Computed values

TiFe₂Al (space group No. 123) (under biaxial strain of -2.25% in the (100) plane) was studied in LDA, where its volume equals 11.2 Å³ per atom.

Within r2SCAN, Ga4Al3In3P4Sb6 (space group Cm) (at 6 GPa) is found to have a volume of 24.9 Å³ per atom.

Within r2SCAN, Mn₄C₃O (space group No. 166) is found to have a volume of 9.1 Å³ per atom.

SeOCl₂ (space group No. 11) (external pressure of 2 GPa) was studied in BLYP+D3, where its volume equals 21.4 Å³ per atom.

Within PET-OMAD-S (machine-learned potential), Pb3MgSe4 (space group R-3m) (+1.5% uniaxial strain along [1-100]) is found to have a volume of 26.5 Å³ per atom.

Within r2SCAN+D3(BJ), HfZrTiSe₆ (space group No. 149) (under biaxial strain of +0.5% in the (0001) plane) is found to have a volume of 24.4 Å³ per atom.

Within PET-OMat-S (machine-learned potential), MnZnCu₂Te₄ (space group No. 111) (remark: not the ground state) is found to have a volume of 26.9 Å³ per atom.

MnCo₃ (space group No. 166) was studied in PBEsol (remark: doubtful), where its volume equals 10.3 Å³ per atom.

C₄H₆O₂S₂ (space group No. 2) (external pressure of 1.5 GPa) was studied in HSE06+D3, where its volume equals 9.8 Å³ per atom. When C4H6O2S2 (P-1) at ambient pressure is measured, the volume is 10.92 Å³/atom (153 K, diffraction).

InBi₃STe₅ (space group No. 8) was studied in r2SCAN+rVV10, where its volume equals 33.9 Å³ per atom.

Co₅Cu₂Ti₇ (space group No. 123) was studied in PBEsol, where its volume equals 13.0 Å³ per atom.

LiZrIrSi (space group No. 216) was studied in LDA, where its volume equals 14.3 Å³ per atom.

VMnIrNi (space group No. 47) was studied in PET-OMat-S (machine-learned potential), where its volume equals 12.5 Å³ per atom.

Within LDA, AsTe (space group No. 225) (uniaxial strain ∥ [001]: +0.5%) is found to have a volume of 25.5 Å³ per atom.

Fe₂InSe₂ (space group No. 139) was studied in PET-OMat-S (machine-learned potential), where its volume equals 20.5 Å³ per atom.

ZrFeCoIn (space group F-43m) was studied in r2SCAN, where its volume equals 15.0 Å³ per atom.

Si₅CSn₄ (space group No. 160) (under biaxial strain of -1% in the (112̄0) plane) was studied in r2SCAN, where its volume equals 23.2 Å³ per atom.

AgCu2Al3In (space group Amm2) was studied in PET-OMAD-S (machine-learned potential), where its volume equals 15.7 Å³ per atom.

Within HSE06, V₅Mo (space group No. 164) (remark: doubtful: it relaxed to a cell whose proportions differ from the given one's by over 8%) is found to have a volume of 13.4 Å³ per atom.

ZrRh₄Ga₃ (space group No. 166) (under biaxial strain of +1% in the (0001) plane) was studied in PET-MAD-S 1.6 (machine-learned potential), where its volume equals 14.8 Å³ per atom.

Within PBEsol, Ga3AlPSb3 (space group R3m) is found to have a volume of 26.6 Å³ per atom.

Within PBEsol, BaSr₄Mg (space group No. 38) is found to have a volume of 47.0 Å³ per atom.

SrRuO₃ (SRO) (space group No. 74) (under biaxial strain of -2% in the (010) plane) was studied in PBEsol, where its volume equals 11.7 Å³ per atom. When unstrained SrRuO3 (Pnma) is measured, the volume is 12.08 Å³/atom (diffraction).

IrAl₃ (space group No. 194) was studied in rSCAN, where its volume equals 15.2 Å³ per atom.

CaLa2Ag6 (space group P6/mmm) (-2.4% uniaxial strain along [11-20]) was studied in HSE06, where its volume equals 25.1 Å³ per atom.

TiPtNiZn (space group No. 119) was studied in PBEsol, where its volume equals 13.3 Å³ per atom.

Within HSE06, orthorhombic iron disilicide (under biaxial strain of -1% in the (010) plane) is found to have a volume of 11.9 Å³ per atom. As measured, unstrained FeSi2 (Cmce) has a volume of 12.54 Å³/atom (diffraction).

Within PBEsol, Ba2RhPdSn4 (space group Amm2) is found to have a volume of 26.3 Å³ per atom.

GaBAl₃O₈ (space group No. 8) was studied in PBEsol, where its volume equals 9.6 Å³ per atom.

Sr5O4Se (space group C2/m) was studied in r2SCAN, where its volume equals 20.4 Å³ per atom.

Nb8Fe (space group Fmmm) (at 4 GPa) was studied in r2SCAN, where its volume equals 16.7 Å³ per atom.

half-Heusler HfPtPb was studied in PET-OMAD-S (machine-learned potential), where its volume equals 21.8 Å³ per atom.